{"formula": "TiVO4", "sg": "No. 119", "xc": "PBE", "unit cell dimension a [Å]": 3.770, "unit cell dimension c [Å]": 9.562, "density [g cm⁻³]": 3.978, "nearest-neighbor distance averaged over all atoms [Å]": 1.928, "shortest V–neighbor distance in the first coordination shell [Å]": 1.921, "distance from V to its farthest first-shell neighbor [Å]": 1.952}
{"formula": "W2Se3Te", "sg": "No. 156", "case": "-1% uniaxial strain parallel to [11-20]", "xc": "rev-vdW-DF2", "unit cell dimension a [Å]": 3.355, "unit cell dimension c [Å]": 13.37, "density [g cm⁻³]": 9.383, "nearest-neighbor distance averaged over all atoms [Å]": 2.577, "shortest W–neighbor distance in the first coordination shell [Å]": 2.544, "distance from W to its farthest first-shell neighbor [Å]": 2.722}
{"formula": "Bi4AsO4Br", "sg": "No. 12", "case": "1 GPa", "xc": "PBE", "unit cell dimension a [Å]": 12.85, "unit-cell parameter b [Å]": 3.914, "unit cell dimension c [Å]": 8.076, "density [g cm⁻³]": 8.921, "nearest-neighbor distance averaged over all atoms [Å]": 2.444, "shortest Bi–neighbor distance in the first coordination shell [Å]": 2.230}
{"formula": "Cu2PbO2", "sg": "No. 15", "case": "(010) in-plane biaxial strain of -0.75%", "xc": "r2SCAN", "unit cell dimension a [Å]": 8.085, "unit-cell parameter b [Å]": 8.430, "unit cell dimension c [Å]": 5.961, "density [g cm⁻³]": 8.108, "nearest-neighbor distance averaged over all atoms [Å]": 1.933, "shortest Pb–neighbor distance in the first coordination shell [Å]": 2.277, "experiment": "Cu2PbO2 (C2/c): a = 8.223, b = 8.289, c = 6.015 Å (diffraction, on the paper's own axes)"}
{"formula": "Ta3Nb3Si4", "sg": "No. 38", "case": "(001) in-plane biaxial strain of +1.6%", "xc": "PBE", "unit cell dimension a [Å]": 3.577, "unit-cell parameter b [Å]": 9.682, "unit cell dimension c [Å]": 9.407, "density [g cm⁻³]": 9.521, "nearest-neighbor distance averaged over all atoms [Å]": 2.558, "shortest Ta–neighbor distance in the first coordination shell [Å]": 2.608}
{"formula": "WMoN2", "sg": "No. 187", "case": "(0001) in-plane biaxial strain of -1%", "xc": "PBE", "unit cell dimension a [Å]": 2.844, "unit cell dimension c [Å]": 5.814, "density [g cm⁻³]": 12.55, "nearest-neighbor distance averaged over all atoms [Å]": 2.176, "shortest W–neighbor distance in the first coordination shell [Å]": 2.159, "distance from W to its farthest first-shell neighbor [Å]": 2.159}
{"formula": "Nb5C2N3", "sg": "No. 71", "case": "(001) in-plane biaxial strain of -2.4%", "xc": "PBE", "unit cell dimension a [Å]": 3.064, "unit-cell parameter b [Å]": 4.320, "unit cell dimension c [Å]": 16.23, "density [g cm⁻³]": 8.203, "nearest-neighbor distance averaged over all atoms [Å]": 2.164, "shortest N–neighbor distance in the first coordination shell [Å]": 2.160}
{"formula": "WMoS3Te", "sg": "P3m1", "xc": "PBE+D3(BJ)", "unit cell dimension a [Å]": 3.234, "unit cell dimension c [Å]": 12.46, "density [g cm⁻³]": 7.407, "nearest-neighbor distance averaged over all atoms [Å]": 2.463, "shortest S–neighbor distance in the first coordination shell [Å]": 2.407, "distance from S to its farthest first-shell neighbor [Å]": 2.420}